formula & symmetry & case & measured & functional & remark & result \\
\hline
AlNaTe2 (100) & Fdd2, orthorhombic & against: water & - & r2SCAN+rVV10 & - & ionisation energy I at the semilocal level 5.30 eV; E_vac − E_CBM (semilocal DFT) 2.58 eV \\
BaTiO3 & R-3 & - & BaTiO3 (R3m): volume 12.84 Å³/atom (diffraction) & HSE06 & - & atomic volume 14.3 Å³ per atom \\
Ba3Si4Se & I4/mcm, tetragonal & - & - & r2SCAN & - & calculated energy band gap 0.95 eV \\
Hg3Ge20Si3 & Pm-3n, cubic & - & - & r2SCAN & with spin-orbit coupling & E_hull (compound itself excluded from the hull) 54 meV per atom \\